Calculated properties

With r²SCAN+rVV10, we obtain for hexagonal CdAuSn in P6₃/mmc an E_f of 0.00 eV per atom.

With GGA-PBEsol, we obtain for rock-salt CaTe in Fm-3m (at 1 GPa) a direction-averaged hole mass mh (harmonic mean) of 0.297 m0, a G_VRH of 26.95 GPa, a Young's modulus (Voigt–Reuss–Hill average) of 67.34 GPa, an elastic tensor component C11 of 105.0 GPa and an elastic tensor component C12 of 14.60 GPa.

Calculations on hexagonal IrPt in P-6m2 with BLYP yield a D(E) averaged from about 0.2 eV below to about 0.2 eV above EF of 1.683 states/eV per atom, an average electron speed at the Fermi level of 3.386 10⁵ m/s, a direction-averaged ωp of 7.208 eV, an in-plane Drude plasma frequency of 7.222 eV, a bare c-axis plasma frequency ωp,c of 7.181 eV and a direction-averaged ρλ of 4.585 10⁻¹⁶ Ω m².

With GGA-PBEsol, we obtain for vacancy-ordered double perovskite Cs₂SnCl₆ in Fm-3m (-1% isotropic strain within the (001) plane) (remark: without LO-TO splitting) a highest optical phonon frequency at Γ of 295 1/cm. Experimentally, unstrained Cs2SnCl6 (vacancy-ordered double perovskite, Fm-3m) has a highest zone-centre phonon of 308 cm⁻¹ (powder, Raman spectroscopy).

Calculations on tetragonal TiVC₂ in P4/mmm with DFT-LDA yield a D(E) averaged from about 0.2 eV below to about 0.2 eV above EF of 0.413 states/eV per atom and an average electron speed at the Fermi level of 4.423 10⁵ m/s.

With PW91, we obtain for HfGa2 in P6/mmm a computed Eg of 0.00 eV.

Calculations on trigonal InAl₂N₃ in P3m1 with GGA-PBEsol (remark: without LO-TO splitting) yield a highest optical phonon frequency at Γ of 779 1/cm.

With MS2, we obtain for cubic V₃Sb in Pm-3n (in the Nb₃Sb lattice) (remark: doubtful) a D(E) averaged from about 0.2 eV below to about 0.2 eV above EF of 0.549 states/eV per atom.